DFT results

1. Ag3Cd in P63/mmc, No. 194, point defect Ag_Cd^{0}, supercell size: 24 atoms: DFT-PBE (remark: doubtful) average DOS within approximately ±0.4 eV of the Fermi level 0.328 states/eV per atom
2. CoAl2 in I4/mmm, No. 139: PET-OMat-S (machine-learned potential) cell volume per atom 12.9 Å^3/atom
3. (010)-oriented HfZrTiN3 surface in Imm2, No. 44, thickness t = 4.5 Å: DFT-PBEsol (remark: doubtful) average DOS within approximately ±0.2 eV of the Fermi level 0.496 states/eV per atom
4. (100)-oriented LiCoAs surface in P4/nmm, No. 129, thickness t = 9.4 Å: DFT-PBE specific surface energy 1.08 J/m²
5. InGaAl3B3N8 in Pm, No. 6: DFT-PBEsol mean separation ⟨d⟩ between gallium and its 4 closest neighbors 1.959 Å, mean separation ⟨d⟩ between indium and its 4 closest neighbors 2.076 Å
6. InGa2Se3 in P3m1, neutral Ga vacancy (site 1 of 4), 36-atom cell: PBE+D3(BJ) (remark: doubtful) total spin moment per cell 0.105 Bohr magnetons, maximum spin magnetic moment on a single atom 0.004 Bohr magnetons
7. (010)-oriented ordered NiGe0.5Si0.5 surface in Pmc21, No. 26, thickness t = 11.5 Å: DFT-PBEsol calculated band gap 0.00 eV
8. CaMg4O5 in R-3m, No. 166: B3LYP calculated largest gap near EF 6.435 eV, calculated HOMO-LUMO gap 6.435 eV
9. WMoS2Se2 in P3m1, No. 156, point defect Vac_S^{0} (site 4 of 4), supercell size: 36 atoms: HSE06@PBE calculated largest gap near EF 0.597 eV, calculated HOMO-LUMO gap 0.597 eV; vs measured: WMoS2Se2 (alloy, P63/mmc): optical gap 1.74 eV (nanostructure, UV-Vis absorbance)
10. ordered Ge0.8Si0.2 in R-3m, No. 166, point defect Al_Si, sublattice concentration 1/14: DFT-r2SCAN a 3.975 Å, lattice constant c 48.78 Å, average nearest-neighbor distance at the 4-coordinate dopant site 2.457 Å, ΔV_atom/V_atom 0.294 %
11. WO2, atomically thin sheet: DFT-r2SCAN calculated largest gap near EF 1.499 eV, calculated HOMO-LUMO gap 1.499 eV
12. (11-20)-oriented Sn2GeSeTe2 surface in P3m1, No. 156, thickness t = 8.5 Å: HSE06@PBE electron affinity χ 3.85 eV
13. Pd3RuPt2Si3 in Amm2, No. 38: MACE-MPA-0 (machine-learned potential) modulus of rigidity (Hill average) 56.66 GPa, modulus of elasticity (Hill average) 154.8 GPa, Γ-point frequency of the computational cell's topmost phonon branch 362.4 1/cm, Poisson's ratio (Hill) 0.366, polycrystalline longitudinal sound velocity 4.841 km s⁻¹, aggregate shear-wave velocity VS 2.225 km s⁻¹
14. Ga3PSb2 in P3m1, neutral Ga-on-Sb antisite (site 2 of 2), 24-atom cell: DFT-PBEsol (remark: doubtful) average DOS within approximately ±0.4 eV of the Fermi level 0.182 states/eV per atom
15. (11-20)-oriented TlAuP2 surface in R3m, No. 160, thickness t = 8.1 Å: PBE+D3 work function Φ 5.16 eV
16. (110)-oriented Ru surface in Fm-3m, No. 225, thickness t = 6.7 Å: optB86b-vdW (remark: doubtful: it includes the strain energy of another functional's geometry) specific surface energy 3.28 J/m²
17. cubic ReO3 in Pm-3m, No. 221, point defect W_Re, sublattice concentration 1/8: DFT-r2SCAN (remark: doubtful) energy of substitution -2.62 eV
18. BaPtSi, film with its surfaces parallel to the (001) planes, film thickness ~10 Å, plane indexed on the ordered lattice, Ag replacing the outermost Pt atoms: DFT-PBE calculated band gap 0.00 eV
19. YSc2N3 in C2/m, No. 12, point defect Al_Sc, sublattice concentration 1/10: DFT-PBEsol a 5.633 Å, b 9.726 Å, lattice constant c 3.231 Å, average nearest-neighbor distance at the 6-coordinate dopant site 2.234 Å, ΔV_atom/V_atom -1.179 %
20. Mg2ZnO3 in P-3m1, No. 164, point defect Cu_Zn, sublattice concentration 1/9: DFT-r2SCAN a 2.991 Å, lattice constant c 7.302 Å, average nearest-neighbor distance at the 6-coordinate dopant site 2.134 Å, ΔV_atom/V_atom -0.104 %
21. Zr3WTiC5 in R3m: DFT-PBE average DOS within approximately ±0.4 eV of the Fermi level 0.248 states/eV per atom
22. zinc-blende GaBi in F-43m, (110) surface, 6.7 Å film: DFT-PBEsol specific surface energy 0.44 J/m²
23. TiPS3 in R-3, No. 148: HSE03 calculated band gap 0.00 eV
24. (010)-oriented RuIrGe2 surface in Pmn21, No. 31, thickness t = 5.9 Å: PET-MAD-S 1.6 (machine-learned potential) specific surface energy 2.25 J/m²
25. Pt2SSe2Te, point defect Ga_Pt (next to 3 Se and 3 Te) in a sheet, sublattice concentration 1/8: PBE+D3(BJ) energy of substitution -0.10 eV
26. 3R-MoSe2 in R3m, sheet, 4 layers: DFT-r2SCAN (remark: doubtful) ionization potential (IP) 4.95 eV
27. Au4In7Sn in P-43m, No. 215, point defect Hg_In (site 1 of 3), sublattice concentration 1/14: DFT-PBE average DOS within approximately ±0.4 eV of the Fermi level 0.352 states/eV per atom
28. (11-20)-oriented SrSnMoO6 surface in P312, No. 149, thickness t = 8.0 Å: HSE06@PBE calculated band gap 3.37 eV
29. Cd3S2Se in P-3m1, (11-20) surface, 5.8 Å film: PET-OMAD-S (machine-learned potential) specific surface energy 0.75 J/m²
30. (100)-oriented Si3CGe2 surface in Imm2, No. 44, thickness t = 5.5 Å: DFT (LDA) work function Φ 5.05 eV
31. (010)-oriented Na2S surface in Pnma, No. 62, thickness t = 4.3 Å: DFT-PBEsol (remark: doubtful: it includes the strain energy of another functional's geometry) specific surface energy 0.32 J/m²
32. MgCdTe2 in R3m, neutral Te vacancy (next to 1 Cd and 3 Mg), 28-atom cell, from the pure elements: PET-OMat-S (machine-learned potential) formation energy E_f 3.04 eV